1. FrCs3Br4 (Cmmm): DFT-PBEsol elastic Debye temperature 107.0 K
2. HfPd6Zn (P4/mmm), +1.5% biaxial strain in the (001) plane, other dimensions held: HISS calculated band gap 0.00 eV
3. W3TaSi2C6 (P3m1): DFT-PBEsol volume 12.0 Å³/atom
4. Y3Ge2 (R-3m): BEEF-vdW density of states within about 0.2 eV of the Fermi level 1.285 states/eV per atom
5. IrPtRu2Ni4Si4 (I4mm): vdW-DF-C09 net moment 0.00 μB/atom
6. LaInSe3 (Pnma): DFT (r2SCAN) (remark: doubtful) mean electronic relative permittivity 9.135, long-wavelength refractive index (mean over directions) 3.022
7. Tl3InH4S4 (P1): DFT (LDA) (remark: doubtful: it includes the strain energy of another functional's geometry) energy of mixing from InHS and TlHS in the P-1 structure -4.373 meV/atom
8. HgB2C8N8 (P-3m1), -1.5% biaxial strain in the (0001) plane: rVV10 calculated band gap 4.42 eV
9. BaIr2P2 (I4/mmm): PET-OMat-S (machine-learned potential) volume 20.3 Å³/atom; vs measured: volume 19.58 Å³/atom (diffraction)
10. KCaYF6 (P-6): DFT (r2SCAN) energy of formation -4.09 eV/atom
11. cubic Laves phase YIr2: PBEsol+SOC density of states within about 0.2 eV of the Fermi level 0.738 states/eV per atom
12. Ba2SrMn2O8 (R-3m), -0.75% biaxial strain in the (0001) plane: hybrid DFT (HSE06) calculated band gap 3.41 eV
13. CaAgSbO4 (I-4): DFT-PBEsol mean electron mass 0.48 m_e
14. LiAgAl2TeSe3 (Cm): DFT (r2SCAN) mean electron mass 0.22 m_e
15. CdGaAsS (R3m), +2% biaxial strain in the (0001) plane, other dimensions held: DFT (LDA) energy relative to the unstrained cell 9.007 meV/atom, mean in-plane stress, positive in tension 3.058 GPa
16. ordered Ba0.5Sr0.5Cu2O2 (I-4m2): DFT-PBEsol hole mass (harmonic mean over directions) 1.346 m_e, shear modulus (Hill average) 24.77 GPa, Young's modulus (Hill average) 67.32 GPa, highest zone-centre vibration of the computed cell 598.2 cm⁻¹, energy of mixing from BaCu2O2 and SrCu2O2 in the I41/amd structure 6.732 meV/atom, Poisson's ratio (Hill average) 0.359